{"formula": "MnPd", "sg": "Pm-3m", "expt.": "MnPd (P4/mmm): ordered moment = 4.4 μB (for Mn, neutron diffraction)", "xc": "HSE06", "Mn spin moment [μB]": 4.40}
{"formula": "K2Mn(SO4)2·2H2O", "sg": "P-1", "xc": "PBE+U", "Mn spin moment [μB]": 4.30}
{"formula": "Mn3Al2Si3O12", "sg": "Ia-3d", "xc": "RPBE", "Mn spin moment [μB]": 4.29}
{"formula": "orthorhombic manganic oxide (Mn₂O₃)", "sg": "Pbca, #61", "expt.": "ordered moment = 3.1 μB (for Mn, 2 K, neutron powder diffraction)", "xc": "PBE+D3", "remark": "D3 may have made this false", "Mn spin moment [μB]": 3.12}
{"formula": "Bi2MnTe4", "sg": "R-3m", "expt.": "ordered moment = 4.04 μB (for Mn, 10 K, neutron powder diffraction)", "xc": "r2SCAN0", "Mn spin moment [μB]": 4.66}
{"formula": "tetragonal zinc manganese oxide (ZnMn₂O₄)", "sg": "I4₁/amd, #141", "xc": "BEEF-vdW", "Mn spin moment [μB]": 3.19}
{"formula": "trigonal manganous bromide (MnBr₂)", "sg": "P-3m1, #164", "expt.": "ordered moment = 5 μB (CdI2 type, for Mn)", "xc": "B3LYP", "remark": "it relaxed far from the starting structure", "Mn spin moment [μB]": 4.55}
{"formula": "Sm2Mn3Sb4S12", "sg": "C2/m", "xc": "PBE0", "remark": "4f moments left out", "Mn spin moment [μB]": 4.36}
{"formula": "ilmenite-type manganese metatitanate", "expt.": "ordered moment = 4.55 μB (powder, for Mn, 4.2 K, neutron diffraction)", "xc": "revPBE+D3", "remark": "D3 may have made this false", "Mn spin moment [μB]": 3.92}
{"formula": "spinel manganous ferrite", "sg": "Fd-3m, #227", "expt.": "ordered moment = 4.6 μB (spinel, for Mn, 4.2 K, tetrahedral A-site average, about 81% Mn, rest Fe, neutron diffraction), ordered moment = 3.78 μB (spinel, for Fe, 300 K, octahedral B-site average, about 90% Fe, rest Mn, neutron diffraction)", "xc": "revPBE+D3", "remark": "D3 may have made this false", "Mn spin moment [μB]": 3.11, "Fe spin moment [μB]": 3.62}
{"formula": "Pb2MnO4", "sg": "P-421c", "xc": "revTPSS", "Mn spin moment [μB]": 2.35}
{"formula": "pyrite-type MnTe2", "sg": "Pa-3", "expt.": "ordered moment = 5 μB (pyrite, for Mn)", "xc": "r2SCAN+D3", "remark": "D3 may have made this false", "Mn spin moment [μB]": 4.35}
{"formula": "cubic trimanganese silicide (Mn₃Si)", "sg": "Fm-3m, #225", "expt.": "ordered moment = 0.2 μB (Heusler type, for Mn, Mn II site, approximate)", "xc": "vdW-DF3-opt2", "Mn spin moment [μB]": 2.02}
{"formula": "Mn₂Sc Laves phase", "xc": "optB86b-vdW", "Mn spin moment [μB]": 1.20}
{"formula": "tetragonal Mn₁₅Si₂₆", "sg": "I-42d, #122", "xc": "vdW-DF2", "Mn spin moment [μB]": 0.18}
{"formula": "cubic Cs₂F₆KMn", "xc": "B3LYP", "Mn spin moment [μB]": 3.29}